{"compound": "Fe4Co", "space_group": "I4/m", "method": "DFT-PBEsol", "mean atomic volume [Å³/atom]": 11.0}
{"compound": "ordered Hf0.5Zr0.5NbSe4", "space_group": "#10", "method": "rev-vdW-DF2", "mean atomic volume [Å³/atom]": 23.0}
{"compound": "alpha-SnO", "space_group": "P4/nmm", "method": "DFT (LDA)", "mean atomic volume [Å³/atom]": 16.9, "lab value": "volume = 17.46 Å³/atom (diffraction)"}
{"compound": "MnCuCdAl", "space_group": "P4mm", "method": "DFT-PBEsol", "mean atomic volume [Å³/atom]": 14.3}
{"compound": "NbVO4", "space_group": "#65", "system": "periodic 1/1 multilayer", "method": "DFT-PBEsol", "mean atomic volume [Å³/atom]": 10.8}
{"compound": "CsCl-type RbBr", "space_group": "#221", "method": "DFT-PBE", "mean atomic volume [Å³/atom]": 37.0, "lab value": "RbBr (Fm-3m): volume = 40.65 Å³/atom (diffraction)"}
{"compound": "CsKPtC2", "space_group": "#13", "system": "periodic 2/2 multilayer", "method": "PET-OMAD-S (machine-learned potential)", "mean atomic volume [Å³/atom]": 25.7}
{"compound": "L10 TiAl", "system": "periodic 1/1 multilayer", "method": "PET-OMAD-S (machine-learned potential)", "mean atomic volume [Å³/atom]": 15.8}
{"compound": "Hf4CN", "space_group": "Cmmm", "system": "1 + 1 superlattice", "method": "MACE-MPA-0 (machine-learned potential)", "mean atomic volume [Å³/atom]": 16.0}
{"compound": "AlGaNAs", "space_group": "#156", "method": "WC", "mean atomic volume [Å³/atom]": 16.4}
{"compound": "ordered CdTe0.5Se0.5", "space_group": "#123", "system": "periodic 1/1 multilayer", "method": "DFT (r2SCAN)", "mean atomic volume [Å³/atom]": 25.5}
{"compound": "ordered PbS0.5Te0.5", "space_group": "#6", "method": "DFT-PBE", "mean atomic volume [Å³/atom]": 33.2}
{"compound": "PdAs2", "space_group": "#15", "method": "DFT-PBE", "mean atomic volume [Å³/atom]": 20.7, "lab value": "PdAs2 (Pa-3): volume = 17.87 Å³/atom (diffraction)"}
{"compound": "CoNiAsP", "space_group": "#164", "system": "periodic 2/2 multilayer", "method": "SevenNet-0 (machine-learned potential)", "mean atomic volume [Å³/atom]": 13.1}
{"compound": "ordered Al0.5Ga0.5N", "space_group": "#156", "system": "periodic 1/1 multilayer", "method": "PET-OMat-S (machine-learned potential)", "mean atomic volume [Å³/atom]": 11.2}
{"compound": "ordered NiSi0.25Ge0.75", "space_group": "#6", "method": "DFT (r2SCAN)", "mean atomic volume [Å³/atom]": 12.9}
{"compound": "ZrWN2", "space_group": "#164", "system": "periodic 1/1 multilayer", "method": "DFT-PBEsol", "mean atomic volume [Å³/atom]": 10.9}
{"compound": "MnFe2Co", "space_group": "#187", "method": "RPBE", "remark": "doubtful", "mean atomic volume [Å³/atom]": 11.1}
{"compound": "CuNiInSb", "space_group": "#4", "system": "periodic 2/2 multilayer", "method": "DFT-PBE", "mean atomic volume [Å³/atom]": 18.0}
{"compound": "WGeSi", "space_group": "Cmmm", "method": "DFT (r2SCAN)", "mean atomic volume [Å³/atom]": 14.2}
{"compound": "TiW2VC2", "space_group": "#6", "method": "DFT-PBE", "mean atomic volume [Å³/atom]": 12.2}
{"compound": "Ga2SbAs", "space_group": "P-4m2", "system": "2 + 2 superlattice", "method": "PET-OMAD-S (machine-learned potential)", "mean atomic volume [Å³/atom]": 25.5}
{"compound": "CrFe", "space_group": "P4/mmm", "system": "3 + 3 superlattice", "method": "DFT-PBEsol", "mean atomic volume [Å³/atom]": 10.9}
{"compound": "ordered Ga0.75Al0.25P0.5As0.5", "space_group": "#8", "method": "DFT-PBE", "mean atomic volume [Å³/atom]": 22.2}
{"compound": "BiScO3", "space_group": "#161", "method": "DFT-PBEsol", "mean atomic volume [Å³/atom]": 13.5, "lab value": "BiScO3 (C2): volume = 13.73 Å³/atom (diffraction)"}
{"compound": "ordered Mo3Si0.5Ge0.5", "space_group": "#200", "system": "periodic 1/1 multilayer", "method": "PET-OMat-S (machine-learned potential)", "mean atomic volume [Å³/atom]": 15.0}
{"compound": "MoWN2", "space_group": "P3m1", "system": "4 + 4 superlattice", "method": "DFT-PBEsol", "mean atomic volume [Å³/atom]": 9.9}
{"compound": "MoSTe", "space_group": "#186", "method": "PET-MAD-S 1.6+D3(BJ) (machine-learned potential)", "mean atomic volume [Å³/atom]": 21.1}
{"compound": "ordered Cd0.5Hg0.5S0.5Se0.5", "space_group": "#17", "system": "periodic 1/1 multilayer", "method": "DFT-PBE", "mean atomic volume [Å³/atom]": 28.4}
{"compound": "Al2AsBi", "space_group": "#115", "method": "MACE-MPA-0 (machine-learned potential)", "mean atomic volume [Å³/atom]": 27.8}
{"compound": "Co2PdPtNi2", "space_group": "P3m1", "system": "1 + 1 superlattice", "method": "PET-OMat-S (machine-learned potential)", "mean atomic volume [Å³/atom]": 12.7}
{"compound": "RbAu3PI", "space_group": "#156", "method": "DFT-PBE", "mean atomic volume [Å³/atom]": 35.3}